Computed values

compound & symmetry & method & result & observed \\
\hline
Bi4 Pb2 Sb2 Te11 & R-3m & HSE06 & calculated smallest direct band-gap energy Eg,dir 0.86 eV & - \\
Cu2 F5 H4 N1 & Cc & r²SCAN & largest altermagnetic band splitting 0.18 eV; average AM spin splitting 0.049 eV; E(lowest non-altermagnetic order) − E(lowest altermagnetic order) 6.2 meV per magnetic atom & - \\
I8 Na6 Pd1 & C2/m & r2SCAN+rVV10 & E_f -1.16 eV per atom & - \\
Co1 F6 Rh1 & P-1 & r2SCAN+U & largest atomic magnetic moment 2.71 μ_B; magnetic polarization J 0.48 T & - \\
Be2 Cl6 Zn1 & I-42d & PBE & E_f -1.36 eV per atom & - \\
Lu1 Mg1 & Fd-3m & r²SCAN & mass density 6.38 g/cm3; E_coh per atom 2.93 eV per atom; electronic density of states at the Fermi level N(EF) 0.722 per eV per atom & - \\
wurtz-kesterite Li2ZnSnSe4 & - & HSE06 & calculated VBM–CBM gap 2.58 eV & band gap 2.0 eV (monoclinic) \\
Sc3Ni3GeAs2 & P-62m & r²SCAN & magnetic moment 0.00 Bohr magnetons per atom & - \\
Au1 Gd1 Zn2 & Fm-3m & r²SCAN & largest atomic magnetic moment 7.10 μ_B; magnetic polarization J 0.00 T; spin polarization ratio at the Fermi energy (absolute value) 0.0 %; min(E_non-FM) − EFM -19 meV per magnetic atom & - \\
H6 Ti2 V1 & P-3m1 & PBE & magnetic moment 0.00 Bohr magnetons per atom & - \\
Cu(OH)F & P21 & r2SCAN+rVV10 & mean atomic volume 8.9 Å³ per atom & Cu(OH)F (P21/c): volume 9.87 Å³/atom (diffraction) \\
Li2ZnO2 & I-4 & r2SCANh & magnetic moment 0.00 Bohr magnetons per atom & - \\
Cr2 Li2 Mg1 O8 & P-3 & r²SCAN & mass density 2.77 g/cm3; formation energy ΔEcp relative to the most competing phases 12 meV atom⁻¹; E_coh per atom 4.85 eV per atom & - \\
As8 K5 Na3 Pt4 & Pmm2 & r2SCAN+rVV10 & E_f -0.56 eV per atom & - \\
Au1 La1 Sn1 & P63mc & r²SCAN & B0 73 GPa & - \\
Hf3 O13 Ta2 Zn2 & P-1 & HSE06 & calculated smallest direct band-gap energy Eg,dir 4.91 eV; mass density 7.22 g/cm3; formation energy ΔEcp relative to the most competing phases 104 meV atom⁻¹ & - \\